Simulation summary

When Ni (Fm-3m) is calculated with PBEsol, the stiffness matrix element C44 is 150.7 GPa, the largest atomic spin magnetic moment is 0.674 μ_B, the ν<sub>H</sub> is 0.293, the longitudinal wave velocity of the polycrystalline aggregate is 6.341 km s⁻¹, the speed of sound (shear waves, polycrystal) is 3.429 km s⁻¹ and the elastic Debye temperature θ<sub>D</sub> is 522.3 K. In experiments on Ni (Fm-3m), the C44 is 124.7 GPa (cubic, single crystal, 298 K), the ordered moment is 0.62 μB (for Ni, neutron scattering), the Poisson's ratio is 0.31 (fcc), the longitudinal speed of sound is 5850 m/s, the transverse speed of sound is 3080 m/s (fcc) and the Debye temperature is 375 K (fcc, mean value). We ran r²SCAN on Li (elemental lithium) (Im-3m) and found that its electronic density of states near the Fermi level (within about 0.2 eV) is 0.437 states/eV per atom and its average Fermi velocity is 9.311 10⁵ m/s. We ran PBE on Ta<sub>3</sub>Nb<sub>3</sub>HgSn (R3) and found that its atomic volume is 19 Å^3/atom. When wurtzite indium monoantimonide (P6<sub>3</sub>mc) is calculated with PBEsol, the atomic volume is 35 Å^3/atom. Measurements on InSb (F-43m) find a volume of 33.98 Å³/atom (diffraction). When a (010) slab of GeSiN<sub>2</sub>O (Cc) (8.4 Å film) is calculated with PBE+D3(BJ) (remark: doubtful: it includes the strain energy of another functional's geometry), the surface formation energy is 2.0 J m-2. We ran LDA on Zn<sub>3</sub>AlGaO<sub>6</sub> (Pm) and found that its atomic volume is 11 Å^3/atom. We ran PBE on BaAg<sub>2</sub>SnSe<sub>4</sub> (I222) and found that its calculated smallest valence-to-conduction band gap at the same k-point is 0.426 eV. When a sheet of HfSeTe (P3m1) (5 layers) is calculated with SCAN (remark: doubtful), the work function φ is 5.0 eV. When a neutral S-site vacancy (V<sub>S</sub>) in WSSe (P-6m2) (24-atom cell, from the pure elements) is calculated with optB88-vdW (remark: doubtful: it includes the strain energy of another functional's geometry), the formation energy is 3.6 eV. When Mg<sub>3</sub>SnPb<sub>2</sub>S<sub>3</sub>Se<sub>3</sub> (Cm) is calculated with PET-OMat-S (machine-learned potential), the heat of formation is -0.9 eV/atom. We ran PBEsol on Ir (iridium) and found that its lattice parameter along the a axis is 3.829 angstrom, its D<sub>calc</sub> is 22.73 g/cm^3, its mean NN distance is 2.708 angstrom and its min. internuclear distance is 2.708 angstrom. In the lab, it shows a = 3.839 Å (293 K) and a density of 22.5 g/cm³ (cubic). We ran PBEsol on Fe substituting for vanadium (Fe<sub>V</sub>) in TaV<sub>4</sub>Mo (F-43m) (1 in 16) and found that its ΔE<sub>sub</sub> is -0.5 eV. When B substituting for S (B<sub>S</sub>) in ordered NiSe<sub>0.5</sub>S<sub>0.5</sub> (P3m1) (1 in 9) is calculated with MACE-MPA-0 (machine-learned potential), the ΔE<sub>sub</sub> is 0.8 eV. We ran PBE on a (10-10) slab of TiCrP (P-62m) (16.6 Å film) (remark: doubtful) and found that its electronic density of states near the Fermi level (within about 0.2 eV) is 0.712 states/eV per atom. When a neutral Cd vacancy (next to 2 Se and 2 Te) in Cd8SSeTe6 (Pmm2) (32-atom cell) is calculated with PBE (remark: doubtful: the moment doesn't fit the electron count, so bands are partly filled on this k-mesh), the cell spin magnetic moment is 1.22 μ_B and the largest atomic spin magnetic moment is 0.178 μ_B. When a (110) slab of Ba<sub>2</sub>InBi (Amm2) (7.2 Å film) is calculated with PBE, the mean NN distance is 3.356 angstrom, the film thickness measured between the outermost atomic centers is 5.401 angstrom and the min. internuclear distance is 3.092 angstrom. When Ta<sub>2</sub>Nb<sub>2</sub>P<sub>3</sub>N (C2) is calculated with PBE (remark: doubtful: it includes the strain energy of another functional's geometry), the mixing energy relative to TaNbP<sub>2</sub> and TaNbN<sub>2</sub> in the Imm2 structure is 207.3 meV per atom. We ran PBEsol on a neutral Hf-on-Ta antisite in HfTaNbC3 (Imm2) (30-atom cell) and found that its electronic density of states near the Fermi level (within about 0.4 eV) is 0.281 states/eV per atom. When ScZnAlO<sub>4</sub> (R3m) is calculated with PBE+U, the conduction-band effective mass is 0.41 mₑ. When As substituting for Se (As<sub>Se</sub>) (10-fold site) in a sheet of PdTa<sub>2</sub>S<sub>4</sub>Se<sub>2</sub> (16.7% As) is calculated with PBE (remark: doubtful), the work function φ is 5.1 eV. We ran PBE on Co substituting for Mn (Co<sub>Mn</sub>) in Ti<sub>2</sub>MnOs (Fm-3m) (1 in 8) (remark: doubtful) and found that its cell spin magnetic moment is 2.865 μ_B. We ran SevenNet-l3i5 (machine-learned potential) on ordered Ga<sub>0.8</sub>Al<sub>0.2</sub>As<sub>0.2</sub>P<sub>0.6</sub>Sb<sub>0.2</sub> (Cm) and found that its incompressibility is 65 GPa. When Na<sub>3</sub>Li<sub>3</sub>Cl<sub>4</sub>Br<sub>2</sub> (C2/m) is calculated with GW (G0W0 from PBE), the calculated bandgap is 7.6 eV. We ran LDA on a neutral Mo-on-Al antisite defect (Mo<sub>Al</sub>) in MoAl<sub>12</sub> (Im-3) (26-atom cell, Mo-rich) (remark: doubtful: it includes the strain energy of another functional's geometry) and found that its formation energy is 0.6 eV. We ran r²SCAN on Sb substituting for Si (Sb<sub>Si</sub>) (site 1 of 3) in TiSi<sub>3</sub>C<sub>4</sub> (P3m1) (1 in 12) (remark: doubtful: it includes the strain energy of another functional's geometry) and found that its ΔE<sub>sub</sub> is 3.4 eV. We ran rVV10 on neutral O in an interstitial position (O<sub>i</sub>) in TaWSSe<sub>3</sub> (P3m1) (24-atom cell, from the pure elements) and found that its formation energy is -1.4 eV. We ran MACE-MPA-0+D3(BJ) (machine-learned potential) on Se substituting for Br (Se<sub>Br</sub>) in ordered CsCl<sub>0.75</sub>Br<sub>0.25</sub> (Pmmm) (1 in 4) and found that its ΔE<sub>sub</sub> is 3.0 eV. We ran PBEsol on the (11-20) surface of ZnGePAs (R3m) (8.0 Å film) (remark: doubtful: it includes the strain energy of another functional's geometry) and found that its surface formation energy is 0.6 J m-2. We ran rev-vdW-DF2 on PbSiAsSb (R3m) and found that its atomic volume is 34 Å^3/atom. When a substitutional Mo atom (Mo<sub>Cr</sub>) in Cr (elemental chromium) (Im-3m) (1 in 32) is calculated with SCAN (remark: doubtful), the electronic density of states near the Fermi level (within about 0.4 eV) is 0.668 states/eV per atom. When a 2D form of ordered InSe<sub>0.5</sub>S<sub>0.5</sub> (P6<sub>3</sub>mc) (2 layers) is calculated with r²SCAN+D3(BJ), the conduction-band effective mass is 0.21 mₑ. We ran PBEsol on Bi substituting for Sn in PtSnSe (P213) (1 in 8) and found that its calculated HOMO-LUMO gap is 0.000 eV.